First-principles data

According to G₀W₀@r²SCAN, LiBr (No. 216) (start: r²SCAN) has a min. E_g^dir (G0W0, r2SCAN start) of 7.99 eV and a direct QP gap minus fundamental QP gap (G_0W_0 from r2SCAN) of 0.00 eV. Experimentally, LiBr (NaCl structure, Fm-3m) has a band gap of 7.6 eV. According to G₀W₀@r²SCAN, Ba2CaWO6 (No. 225) has a min. E_g^dir (G0W0, r2SCAN start) of 4.80 eV and a direct QP gap minus fundamental QP gap (G_0W_0 from r2SCAN) of 0.05 eV. When Ba2CaWO6 (I4/m) is measured, the band gap is 3.6 eV (powder, diffuse reflectance). At the G₀W₀@r²SCAN level, Sc2ZrCl4 (No. 11) (start: r²SCAN) shows a min. E_g^dir (G0W0, r2SCAN start) of 0.92 eV and a direct QP gap minus fundamental QP gap (G_0W_0 from r2SCAN) of 0.08 eV. According to G₀W₀@r²SCAN, orthorhombic LiGaS2 (start: r²SCAN) has a min. E_g^dir (G0W0, r2SCAN start) of 4.95 eV and a direct QP gap minus fundamental QP gap (G_0W_0 from r2SCAN) of 0.00 eV. Measurements on it find an optical gap of 4.02 eV (at 80 K, from a Tauc plot of absorption, on a single crystal). According to G₀W₀@r²SCAN, NaSbSe2 (No. 2) (start: r²SCAN) has a min. E_g^dir (G0W0, r2SCAN start) of 1.75 eV and a direct QP gap minus fundamental QP gap (G_0W_0 from r2SCAN) of 0.18 eV. As measured, NaSbSe2 (Fm-3m) has a band gap of 1.3 eV (298 K, approximate). At the G₀W₀@r²SCAN level, HgAl2S4 (No. 227) shows a min. E_g^dir (G0W0, r2SCAN start) of 2.74 eV and a direct QP gap minus fundamental QP gap (G_0W_0 from r2SCAN) of 0.00 eV. At the G₀W₀@r²SCAN level, K3SbS4 (I-43m) (start: r²SCAN) shows a min. E_g^dir (G0W0, r2SCAN start) of 4.49 eV and a direct QP gap minus fundamental QP gap (G_0W_0 from r2SCAN) of 0.21 eV. At the G₀W₀@r²SCAN level, Pb4Te3Se (No. 160) (start: r²SCAN) shows a min. E_g^dir (G0W0, r2SCAN start) of 0.75 eV and a direct QP gap minus fundamental QP gap (G_0W_0 from r2SCAN) of 0.00 eV.